[rVV10] Ti2GaN in P63/mmc: C33 = 273 GPa, C44 = 117 GPa, C66 = 108 GPa
[vdW-DF-cx] Ca3Ga3TaSi2O14 in P321: C33 = 219 GPa, C44 = 30.8 GPa, C66 = 38.1 GPa [measured: C33 = 218.3 GPa (4.2 K, ultrasonic pulse-echo), C44 = 41.5 GPa (impedance and pulse-echo), C66 = 38.3 GPa (4.2 K, ultrasonic pulse-echo)]
[vdW-DF3-opt2] KTaO3 in Pm-3m: C33 = 447 GPa, C44 = 100 GPa, C66 = 100 GPa [measured: C44 = 109 GPa (cubic, single crystal, 298 K)]
[r2SCAN0] phenacite (Be2SiO4): C33 = 422 GPa, C44 = 95.9 GPa, C66 = 101 GPa [measured: C33 = 391 GPa, C44 = 91.4 GPa]
[PBE] SnZr2C MAX phase: C33 = 227 GPa, C44 = 88.8 GPa, C66 = 81.9 GPa
[rev-vdW-DF2] sillenite TiBi12O20: C33 = 122 GPa, C44 = 24.9 GPa, C66 = 24.9 GPa [measured: C44 = 25 GPa (295 K, piezoelectric resonance)]
[vdW-DF-cx] RbTi2(PO4)3 in R-3c: C33 = 226 GPa, C44 = 81.6 GPa, C66 = 49.2 GPa
[B3LYP] rock-salt YbS in Fm-3m: C33 = 126 GPa, C44 = 35.9 GPa, C66 = 35.9 GPa